Calculated properties

| Formula | Space group | System | Theory | Remark | Atomic volume [A^3/atom] | measured |
|---|---|---|---|---|---|---|
| tetragonal Cs2BaSrTe2F2 | P4mm | - | DFT-PBEsol | - | 31.5 | - |
| ilmenite cadmium metastannate | R-3 | - | r²SCAN+D3(BJ)-ATM | - | 12.9 | - |
| Cu2B2S3Se | Pc | - | DFT (r2SCAN) | - | 14.7 | - |
| orthorhombic Cr2Pd3Pt3 | Fmmm | - | MACE-MPA-0 (machine-learned potential) | not the ground state | 15.1 | - |
| B19 TiPt | Pmma | - | r²SCAN+rVV10 | - | 15.3 | TiPt (Pm-3m): volume = 16.26 Å³/atom (diffraction) |
| CsMg3CdP3 | Pmm2 | - | PET-OMat-S (machine-learned potential) | - | 25.9 | - |
| tetragonal Mg2Pt2ZnIn | P-4m2 | at 2 GPa | hybrid DFT (HSE06) | - | 19.6 | - |
| RuO4 | C2/c | -3% biaxial strain in the (100) plane | PET-OMAD-S+D3(BJ) (machine-learned potential) | - | 14.3 | - |
| triclinic C16H22Br6F2N2Sn | P-1 | - | r²SCAN+rVV10 | - | 12.2 | volume = 12.91 Å³/atom (296 K, diffraction) |
| Hg2Sn2STe3 | Pmmm | - | DFT (r2SCAN) | - | 28.2 | - |
| Zn5SeTe4 | Cm | +3% uniaxial strain along [001] | DFT-PBEsol | - | 27.2 | - |
| tetragonal La2Cr2CSi2 | I4/mmm | at 2 GPa | vdW-DF3-opt2 | - | 17.5 | - |